Calculated properties

| crystal | symmetry | method | isotropic shear modulus [GPa] | isotropic Young's modulus [GPa] | isotropic Poisson's ratio | elastic constant C11 [GPa] | elastic constant C12 [GPa] | elastic constant C13 [GPa] | experiment |
|---|---|---|---|---|---|---|---|---|---|
| NaOsO3 | Pnma | B3LYP | 99.3 | 248 | 0.247 | 288 | 76.9 | 137 | - |
| rock-salt lead monotelluride | Fm-3m | optB88-vdW | 24.7 | 61.7 | 0.248 | 113 | 4.9 | 4.9 | shear modulus = 21.1 GPa (300 K, from measured sound speeds, ultrasonic pulse-echo), Young's modulus = 58 GPa, Poisson's ratio = 0.27 (cubic, polycrystal, 293 K, isotropic average from single-crystal data), C11 = 107.2 GPa (single crystal, 298 K, adiabatic), C12 = 7.7 GPa (single crystal, 298 K, adiabatic) |
| CeOs4P12 | Im-3 | OFR2 | 126 | 307 | 0.223 | 360 | 97.3 | 97.3 | - |
| xenotime-type lutetium(III) phosphate | - | r2SCAN+rVV10 | 76.9 | 200 | 0.302 | 321 | 35.2 | 110 | shear modulus = 73.3 GPa (Hill average of elastic constants measured by Brillouin scattering), Young's modulus = 192.1 GPa (Hill average of elastic constants measured by Brillouin scattering), Poisson's ratio = 0.31 (Hill average of elastic constants measured by Brillouin scattering), C11 = 320 GPa (Brillouin scattering), C12 = 36 GPa (Brillouin scattering), C13 = 115 GPa (Brillouin scattering) |
| rock-salt europium monoselenide | - | r2SCAN+rVV10 | 35.6 | 86.2 | 0.210 | 132 | 8.3 | 8.3 | C11 = 116 GPa (cubic, 77 K), C12 = 12 GPa (cubic, 77 K) |
| Tl2Cd2(SO4)3 | P213 | rVV10 | 20.3 | 51.4 | 0.268 | 66.4 | 22.2 | 22.2 | C11 = 78 GPa (I (cubic), single crystal, Brillouin scattering), C12 = 30.6 GPa (I (cubic), single crystal, Brillouin scattering) |
| platinum diarsenide (PtAs2) | Pa-3 | RPBE | 79.9 | 198 | 0.240 | 274 | 53.5 | 53.5 | - |
| thallium monochloride (TlCl) | Pm-3m | RPBE | 3.75 | 10.4 | 0.382 | 32.2 | 5.8 | 5.8 | shear modulus = 9.2 GPa, Young's modulus = 25 GPa, Poisson's ratio = 0.33 (CsCl type, 300 K, Hill average from single-crystal constants, ultrasonic pulse), C11 = 40.1 GPa (single crystal), C12 = 15.37 GPa (cubic, single crystal, 298 K) |
| PrFe4P12 | Im-3 | vdW-DF-cx | 124 | 298 | 0.204 | 346 | 78.2 | 78.2 | - |
| AlB2-type vanadium diboride | P6/mmm | r2SCAN+D3 | 267 | 620 | 0.161 | 740 | 124 | 129 | Young's modulus = 510 GPa |
| α-titanium aluminium carbide 312 | - | AM05 | 135 | 321 | 0.184 | 377 | 81.7 | 74.7 | shear modulus = 124 GPa (295 K, pulse-echo ultrasound), Young's modulus = 260 GPa (polycrystal, nanoindentation), Poisson's ratio = 0.2 (295 K, pulse-echo ultrasound) |
| zirconium tungstate (ZrW2O8) | P213 | revTPSS | 30.4 | 82.4 | 0.354 | 146 | 68.3 | 68.3 | C11 = 127.6 GPa (alpha, cubic, single crystal, 300 K, pulse-echo ultrasound), C12 = 75.5 GPa (0 K, resonant ultrasound) |
| α-copper indium selenide | - | BEEF-vdW | 20.0 | 52.6 | 0.319 | 63.9 | 40.3 | 40.5 | shear modulus = 21.81 GPa (polycrystal, 295 K, from pulse-echo speeds of sound), Young's modulus = 68.8 GPa (chalcopyrite, ultrasound), Poisson's ratio = 0.35 (polycrystal, 295 K, from pulse-echo speeds of sound) |
| baryte (barium sulphate) | - | DFT-LDA | 18.8 | 51.5 | 0.374 | 113 | 61.7 | 41.7 | shear modulus = 22.3 GPa (barite, isotropic polycrystalline average), Young's modulus = 57.8 GPa (barite, polycrystal, natural massive barite), Poisson's ratio = 0.32 (barite, isotropic polycrystalline average) |
| monticellite (CaMgSiO4) | Pnma | BEEF-vdW | 54.3 | 137 | 0.264 | 143 | 68.0 | 51.2 | shear modulus = 55.2 GPa (monticellite (olivine), single crystal, 298 K, isotropic average) |
| α-dimanganese silicate | - | rev-vdW-DF2 | 43.2 | 116 | 0.340 | 149 | 87.7 | 81.4 | shear modulus = 53.1 GPa (single crystal, 295 K, Brillouin spectroscopy), Poisson's ratio = 0.314 (olivine, single crystal, 298 K, Hill average of single-crystal constants, resonance) |